Calculated properties

Formula  Symmetry  Case  Functional  Remark  Result  expt.
zinc-blende BN  -  -  DFT-PBE  without LO-TO splitting  maximum zone-center phonon frequency (no LO-TO splitting) 1064 cm^-1  highest zone-centre phonon 1055 cm⁻¹ (zinc blende, UV Raman)
CdHgS₂  P4̄m2, no. 115  -  DFT-PBE  doubtful: it includes the strain energy of another functional's geometry  ΔE_mix vs. F4̄3m HgS and F4̄3m CdS 3.407 meV atom⁻¹  -
γ-CuBr  F-43m  at 1.5 GPa  DFT-PBEsol  -  bulk modulus 63 GPa  CuBr (zincblende, F-43m) at ambient pressure: bulk modulus 39 GPa
Al₃P₂N  P3m1, no. 156  -  DFT (LDA)  -  Hill shear modulus 50.42 GPa; VRH-averaged elastic modulus E 130.7 GPa; elastic constant C11 171.0 GPa; elastic constant C12 68.69 GPa; elastic constant C13 61.68 GPa; elastic constant C33 242.4 GPa  -
AlGaP2  P-4m2  -  DFT-PBEsol  -  volume 20.3 Å3/atom  -
Na2Te  Fm-3m  -  PET-OMAD-S (machine-learned potential)  -  Hill shear modulus 9.51 GPa; VRH-averaged elastic modulus E 24.46 GPa; elastic constant C11 30.91 GPa; elastic constant C12 13.19 GPa; elastic constant C44 9.97 GPa; Poisson's ratio ν_H in the Hill approximation 0.286  -
MgCd₂Te₃  I4̄m2, no. 119  -  DFT-PBEsol  -  electron effective mass 0.10 m₀  -
NiCoSi₂  P4/mmm, no. 123  in the RuCoSi₂ lattice  DFT (LDA)  -  electronic DOS in a window of about ±0.2 eV centered on the Fermi energy 0.620 states/eV per atom; average band velocity magnitude at E_F 3.834 10⁵ m/s  -